Computed values

| Crystal | Space group | System | Theory | Remark | Result | measured |
|---|---|---|---|---|---|---|
| monoclinic Li2TeIBr5 | Cm | -1% [100] uniaxial strain | r2SCAN+D3(BJ) | - | energy relative to the unstrained cell 0.324 meV/atom; uniaxial stress, positive in tension -0.361 GPa | - |
| CrRh5 | Cmmm | - | r2SCAN meta-GGA | - | bulk modulus 241 GPa | - |
| tetragonal Sc3Al2N5 | I4/mmm | - | DFT (PBEsol) | - | elastic constant C33 405.8 GPa; elastic constant C44 188.1 GPa; Poisson's ratio (Hill average) 0.194; longitudinal speed of sound in a polycrystal 10.31 km/s; transverse speed of sound in a polycrystal 6.353 km/s; elastic Debye temperature 961.8 K | - |
| monoclinic Na4AuIBrCl | P2/m | -1.6% [001] uniaxial strain | r2SCAN meta-GGA | - | energy relative to the unstrained cell 0.615 meV/atom; uniaxial stress, positive in tension -0.453 GPa | - |
| tetragonal K2HgSnSe4 | I-42m | - | DFT (PBEsol) | - | volume 28 Å³/atom | volume = 28.27 Å³/atom (diffraction) |
| rhombohedral CoO (cobaltous oxide) | R3m | - | DFT (PBEsol) | - | lattice constant a 3.138 Å; lattice constant c 7.434 Å; density 5.889 g/cm³; mean distance to the nearest neighbour 1.860 Å | CoO (NaCl structure, Fm-3m): density = 6.438 g/cm³ |
| monoclinic Be2Cd2SeS3 | Pm | - | DFT (PBEsol) | doubtful | hole mass (harmonic mean over directions) 0.480 m_e | - |
| LaAuNiZn | R3m | - | HSE06 hybrid DFT | - | density of states within about 0.2 eV of the Fermi level 0.483 states/eV per atom; mean Fermi velocity 5.724 10⁵ m/s | - |
| hexagonal Ba3Sr3B2P2O6 | P-6m2 | - | HSE06 hybrid DFT | - | calculated band gap 2.7 eV | - |
| defect chalcopyrite cadmium gallium sulfide | - | - | HSE06 hybrid DFT | - | calculated smallest direct gap 3.255 eV | smallest direct gap = 3.25 eV (thiogallate, 300 K, forbidden transition, optical) |
| Hf2Cr3Mn | R-3m | +1.2% uniaxial strain along [11-20] | DFT (PBEsol) | - | volume 14 Å³/atom | - |
| MnP-type platinum monosilicide | - | - | r2SCAN meta-GGA | - | density of states within about 0.2 eV of the Fermi level 0.218 states/eV per atom | - |